Calculated properties

| Compound | Space group | Case | Functional | Remark | Result | expt. |
|---|---|---|---|---|---|---|
| BrCuFLi | R3m | - | GGA-PBE | without LO-TO splitting | highest zone-center phonon frequency 310 cm⁻¹ | - |
| GeTi3O8 | P312 | -4.5% uniaxial strain along [0001], other dimensions held | rigid-ion Morse (force field) | without LO-TO splitting | highest zone-center phonon frequency 1086 cm⁻¹ | - |
| alpha-gallium orthophosphate | - | - | LDA | - | lattice constant a 4.831 Å; lattice constant c 10.96 Å; density 3.702 g/cm³; mean distance to the nearest neighbour 1.580 Å; shortest distance from Ga to its first shell of neighbours 1.805 Å; longest distance from Ga to its first shell of neighbours 1.818 Å | a = 4.901, c = 11.048 Å (α-quartz homeotype, single crystal, 298 K), density 3.57 g/cm³ (α-quartz homeotype, single crystal, 298 K) |
| B8CrW | C2/m | +2.4% biaxial strain in the (001) plane | GGA-PBE | - | volume 8.4 Å³ per atom | - |
| tantala | Cmmm | - | PBE0 | - | calculated band gap 3.88 eV | Ta2O5 (Amm2): band gap 4.0 eV (powder, diffuse reflectance) |
| MoO6W | P4mm | +0.75% biaxial strain in the (001) plane | HSE06@PBE | - | calculated smallest direct gap 1.773 eV | - |
| K8S3Se | Pm-3m | - | PBE+D3(BJ) | - | volume 33.8 Å³ per atom | - |
| Mo3N6NbTi2 | P3m1 | - | GGA-PBE | - | density 7.716 g/cm³; mean distance to the nearest neighbour 2.137 Å; lattice constant a 2.999 Å; lattice constant c 15.49 Å; mean distance from the Nb site to its 6 nearest neighbours 2.208 Å | - |
| Fe2Ni3Pt3 | P-4m2 | -3% biaxial strain in the (001) plane | r²SCAN | - | density of states within about 0.2 eV of the Fermi level 0.604 states/eV per atom; spin polarisation near the Fermi level -52.70 %; largest spin moment on one atom 3.299 μB | - |
| C2SiTi | P6_3mc | - | GGA-PBEsol | - | calculated smallest direct gap 0.977 eV | - |
| InN2Y | P3m1 | - | GGA-PBE | - | mean electron effective mass 0.12 electron masses | - |
| MoReS4 | P-6m2 | - | r²SCAN | doubtful: it includes the strain energy of another functional's geometry | formation energy -0.63 eV per atom | - |